crystal & symmetry & system & measured & method & remark & result \\
\hline
BaY$_{2}$O$_{4}$ (barium yttrium oxide) & Fd$\bar{3}$m & Rb substituting for Ba, 1/8 substitution & - & EV93 & - & calculated largest spacing between adjacent energy levels near the Fermi level 4.123 eV; calculated highest occupied to lowest unoccupied eigenvalue gap 0.000 eV \\
Sn3Si3N8 & C2 & neutral Sn vacancy (site 2 of 2), 28-atom cell & - & HSE & - & calculated largest spacing between adjacent energy levels near the Fermi level 1.458 eV; calculated highest occupied to lowest unoccupied eigenvalue gap 1.458 eV; total magnetic moment per cell 4 Bohr magnetons; largest local magnetic moment (spin contribution) 0.587 Bohr magnetons \\
RbCdGeAs$_{2}$ & P$\bar{1}$ & neutral Xe interstitial defect, 40-atom simulation cell & - & M06-2X & - & calculated largest spacing between adjacent energy levels near the Fermi level 3.390 eV; calculated highest occupied to lowest unoccupied eigenvalue gap 3.390 eV \\
zinc-blende CdTe & F-43m & Pt substituting for Cd, 1 in 16 & undoped CdTe (F-43m): band gap 1.45 eV (298 K) & TASK & doubtful & calculated largest spacing between adjacent energy levels near the Fermi level 0.998 eV \\
InAl$_{3}$P$_{2}$As$_{2}$ & Cm & O substituting for P (next to 3 Al and 1 In), 1/8 substitution & - & SOGGA & doubtful: the moment doesn't fit the electron count, so bands are partly filled on this k-mesh & calculated largest spacing between adjacent energy levels near the Fermi level 0.316 eV; calculated highest occupied to lowest unoccupied eigenvalue gap 0.000 eV \\
BaHfAs$_{2}$O$_{8}$ & P$\bar{3}$ & - & - & HSE12 & - & calculated largest spacing between adjacent energy levels near the Fermi level 6.565 eV; calculated highest occupied to lowest unoccupied eigenvalue gap 6.565 eV \\
CdZn$_{7}$S$_{7}$Se & Pm & neutral vacant S site (site 1 of 7), 32-atom simulation cell & - & HSE & - & calculated largest spacing between adjacent energy levels near the Fermi level 2.248 eV; calculated highest occupied to lowest unoccupied eigenvalue gap 2.248 eV \\
CaNi$_{2}$P$_{2}$O$_{8}$ & R$\bar{3}$ & neutral vacant O site (3-fold site), 52-atom simulation cell & - & HSE & - & calculated largest spacing between adjacent energy levels near the Fermi level 4.040 eV; calculated highest occupied to lowest unoccupied eigenvalue gap 4.040 eV; total magnetic moment per cell 0.000 Bohr magnetons; largest local magnetic moment (spin contribution) 1.757 Bohr magnetons \\
Cd$_{2}$ZnS$_{2}$Se & R3 & - & - & GW (G0W0 from r2SCAN) & - & calculated largest spacing between adjacent energy levels near the Fermi level 1.876 eV; calculated highest occupied to lowest unoccupied eigenvalue gap 1.876 eV \\
W$_{3}$MoS$_{3}$Se$_{5}$ & Pm & neutral Se on the W site (next to 2 S and 4 Se), 24-atom simulation cell & - & HSE06+D3(BJ) & - & calculated largest spacing between adjacent energy levels near the Fermi level 0.554 eV; calculated highest occupied to lowest unoccupied eigenvalue gap 0.294 eV \\
BaGaBO$_{3}$F$_{2}$ & P6$_{3}$/m & Zn substituting for Ga, 1/6 substitution & - & HSE & - & calculated largest spacing between adjacent energy levels near the Fermi level 6.241 eV; calculated highest occupied to lowest unoccupied eigenvalue gap 0.000 eV; total magnetic moment per cell 1 Bohr magnetons; largest local magnetic moment (spin contribution) 0.198 Bohr magnetons \\
LaZnPS & R-3m & - & - & HSE & - & calculated largest spacing between adjacent energy levels near the Fermi level 1.004 eV; calculated highest occupied to lowest unoccupied eigenvalue gap 1.004 eV \\
CsAuF4 & C2/m & Mg substituting for Au (site 2 of 2), 1 in 4 & - & DD-r2SCANH & - & calculated largest spacing between adjacent energy levels near the Fermi level 5.077 eV; calculated highest occupied to lowest unoccupied eigenvalue gap 2.303 eV; total magnetic moment per cell 1 Bohr magnetons; largest local magnetic moment (spin contribution) 0.276 Bohr magnetons \\
LiInP$_{2}$O$_{7}$ (lithium indium diphosphate) & P2$_{1}$ & - & - & optB88-vdW & - & calculated largest spacing between adjacent energy levels near the Fermi level 4.262 eV; calculated highest occupied to lowest unoccupied eigenvalue gap 4.262 eV \\
Pb$_{2}$SeTe & R3m & P substituting for Se, 1/7 substitution & undoped PbSe0.5Te0.5 (alloy, Fm-3m): band gap 0.3 eV (300 K, optical gap) & r²SCAN & - & calculated largest spacing between adjacent energy levels near the Fermi level 0.896 eV; calculated highest occupied to lowest unoccupied eigenvalue gap 0.000 eV \\
Cd$_{2}$Zn$_{4}$STe$_{5}$ & P1 & Al substituting for Zn (site 2 of 4), 1/8 substitution & - & WC & - & calculated largest spacing between adjacent energy levels near the Fermi level 0.656 eV; calculated highest occupied to lowest unoccupied eigenvalue gap 0.000 eV \\